Calculated properties

We ran r2SCAN on orthorhombic ordered Mg0.625Hg0.375 (Cmmm) and found that its average volume per atom is 20.7 Å³ per atom. In experiments on Mg0.625Hg0.375 (P63/mcm), the volume is 21.90 Å³/atom (diffraction).
When orthorhombic BaScAuTe3 (Cmcm) is calculated with PBEsol, the average volume per atom is 29.1 Å³ per atom.
We ran LDA on GeBi2Te4 (R-3m) (-3.6% uniaxial strain along [11-20]) and found that its average volume per atom is 30.6 Å³ per atom. Measurements on unstrained GeBi2Te4 (R-3m) find a volume of 29.61 Å³/atom (diffraction).
We ran PBEsol on orthorhombic WRu2Co (Pmm2) and found that its average volume per atom is 13.1 Å³ per atom.
When SrPd2SnP (I4mm) is calculated with MACE-MPA-0 (machine-learned potential), the average volume per atom is 21.1 Å³ per atom.
When rhombohedral In4Al3N2Sb5 (R3m) is calculated with PET-OMat-S (machine-learned potential), the average volume per atom is 27.4 Å³ per atom.
When CdO (Fm-3m) (-1% biaxial strain in the (001) plane) is calculated with HSE06, the average volume per atom is 12.9 Å³ per atom. In the lab, unstrained CdO (Fm-3m) shows a volume of 12.94 Å³/atom (diffraction).
We ran SCAN+rVV10 on trigonal TiPtS2Se2 (P-3m1) and found that its average volume per atom is 20.6 Å³ per atom.
When trigonal NiAuAgIn2 (P3m1) is calculated with PET-OMat-S (machine-learned potential), the average volume per atom is 19.6 Å³ per atom.
When tetragonal Be2Cd3SSe4 (I-4m2) (+1.5% (001) biaxial strain) is calculated with HSE06, the average volume per atom is 23.3 Å³ per atom.
When tetragonal Ti3Co5Al2 (P4/mmm) (-1.2% (001) biaxial strain) is calculated with PET-OMat-S (machine-learned potential), the average volume per atom is 12.5 Å³ per atom.
We ran PET-OMat-S (machine-learned potential) on orthorhombic TaCrNi6 (Pmm2) and found that its average volume per atom is 11.6 Å³ per atom.